Computed values

NdSe$_{3}$ (space group Cmcm, no. 63), at the lattice parameters of NdTe$_{3}$
functional: BEEF-vdW
magnetic moment: 0.75 μB per atom

CuMnSc$_{2}$C (space group P4/mmm, no. 123)
functional: DFT-LDA
remark: not the ground state
magnetic moment: 0.00 μB per atom

CuNaPS$_{4}$ (space group I-4, no. 82)
functional: GGA-PBEsol
remark: doubtful: the smearing may have much effect on the result
magnetic moment: 0.11 μB per atom

Zn$_{2}$FeMn (space group I4/mmm, no. 139), under 3 GPa
functional: HISS
magnetic moment: 1.75 μB per atom

RuMn (space group Pm-3m, no. 221)
functional: GGA-PBEsol
magnetic moment: 1.52 μB per atom

β2-UNa$_{2}$F$_{6}$
functional: r²SCAN
magnetic moment: 0.22 μB per atom

IrNi$_{5}$Co (space group I4mm, no. 107)
functional: OFR2
magnetic moment: 0.70 μB per atom

Sn$_{2}$VTiS$_{8}$ (space group P2/m, no. 10)
functional: BEEF-vdW
magnetic moment: 0.07 μB per atom

GaNi$_{9}$Sc$_{2}$ (space group P4/mmm, no. 123), biaxial ε$_{∥}$ = +2.4%, (001) plane
functional: HSE
remark: doubtful: the cells may be in different spin or electronic states, so their differences needn't come from the stated change
magnetic moment: 0.23 μB per atom

AgNi2IO6 (space group R3)
functional: vdW-DF-cx
remark: not the ground state
magnetic moment: 0.40 μB per atom

Ni$_{4}$PtFeMn$_{4}$ (space group P4mm, no. 99)
functional: r²SCAN
magnetic moment: 2.20 μB per atom

Cr2BiTe6 (space group P-31m), spins ferromagnetic
functional: DFT-LDA
magnetic moment: 0.48 μB per atom

SnReS4 (space group C2/m), at 4 GPa
functional: rVV10
magnetic moment: 0.00 μB per atom

Cr$_{2}$NiScO$_{6}$ (space group R3, no. 146)
functional: WC
magnetic moment: 0.30 μB per atom

Al$_{2}$Cu$_{6}$CoAg$_{3}$ (space group Cm, no. 8), at the lattice parameters of Ru$_{3}$CoCu$_{6}$Al$_{2}$
functional: r2SCAN+rVV10
magnetic moment: 0.15 μB per atom

Al$_{6}$Co (space group R-3m, no. 166), FM state
functional: r²SCAN
magnetic moment: 0.11 μB per atom

Pd$_{5}$Pt$_{2}$Fe$_{2}$Mn (space group P4mm, no. 99)
functional: r²SCAN
magnetic moment: 1.24 μB per atom

Fe3Co2Ni7 (space group C2), +2% biaxial strain in the (001) plane
functional: HSE
magnetic moment: 1.55 μB per atom

PdCo$_{2}$Fe$_{5}$ (space group I-4m2, no. 119), biaxial ε$_{∥}$ = +1%, (001) plane
functional: GGA-PBEsol
magnetic moment: 2.10 μB per atom

L10 MnPt
functional: PBEsol+SOC
magnetic moment: 0.00 μB per atom

NiBa$_{3}$O$_{4}$ (space group R-3c, no. 167), under uniaxial strain of +1% in the [0001] direction
functional: r²SCAN
magnetic moment: 0.25 μB per atom

Rh$_{3}$Co$_{2}$Ru$_{3}$ (space group Pmm2, no. 25), under 7.5 GPa
functional: GGA-PBEsol
remark: doubtful
magnetic moment: 0.23 μB per atom

InPdU (space group P-62m, no. 189)
functional: r²SCAN
magnetic moment: 0.87 μB per atom
lab value: saturation moment per atom = 0.1 μB (ZrNiAl type, single crystal, square-up +-++- structure below 8.5 K, neutron diffraction)

CoFe$_{3}$ (space group Immm, no. 71)
functional: GGA-PBEsol
magnetic moment: 2.29 μB per atom
lab value: Fe0.75Co0.25 (alloy, Im-3m): saturation moment per atom = 2.45 μB (magnetization)

FeB-type MnB (space group Pnma)
functional: r²SCAN
magnetic moment: 1.04 μB per atom
lab value: saturation moment per atom = 0.96 μB (0 K)

TiCo4Pt (space group F-43m)
functional: revTPSS
remark: doubtful
magnetic moment: 0.97 μB per atom

AlVO$_{3}$ (space group P6$_{3}$/mmc, no. 194), up-down-up-down spin configuration
functional: r²SCAN
magnetic moment: 0.00 μB per atom

MnCoPdAu6 (space group Cm)
functional: HSE
remark: doubtful: the cells may be in different spin or electronic states, so their differences needn't come from the stated change
magnetic moment: 0.75 μB per atom

CrTiHf$_{2}$N$_{4}$ (space group Imma, no. 74), Imma site ordering, fraction of unlike pairs = 62%
functional: GGA-PBEsol
magnetic moment: 0.13 μB per atom

MnLaGe (space group P4/nmm, no. 129), under uniaxial strain of +2% in the [001] direction
functional: DFT-LDA
magnetic moment: 0.54 μB per atom

MnBa$_{2}$TeO$_{6}$ (space group P4/mmm, no. 123)
functional: BEEF-vdW
magnetic moment: 0.40 μB per atom

Ir$_{9}$CrV$_{2}$ (space group P4/mmm, no. 123)
functional: r²SCAN
remark: doubtful: two programs disagree under PBEsol
magnetic moment: 0.15 μB per atom